HfCuSi2 [P4/nmm] by WC → theoretical bandgap energy 0.00 eV
Ba3Sc2Cu2O5S2 [I4/mmm], -2.25% strain applied along the [001] axis by r2SCAN meta-GGA → theoretical lowest direct bandgap 1.978 eV; vs measured: unstrained Ba3Sc2Cu2O5S2 (I4/mmm): band gap = 3.24 eV (powder, diffuse reflectance)
Cd2HgS2Te [Imm2], +3% biaxial strain in the (010) plane, other dimensions held by HSE06 hybrid DFT → frequency of the lowest Γ-point optical mode (negative values denote imaginary frequencies) 34.94 1/cm
BaSiClF5 [I4mm] by rSCAN (remark: doubtful: it includes the strain energy of another functional's geometry) → excess enthalpy over a mechanical mixture of Fm-3m BaSiF6 and Fm-3m BaSiCl6 -11.46 meV atom⁻¹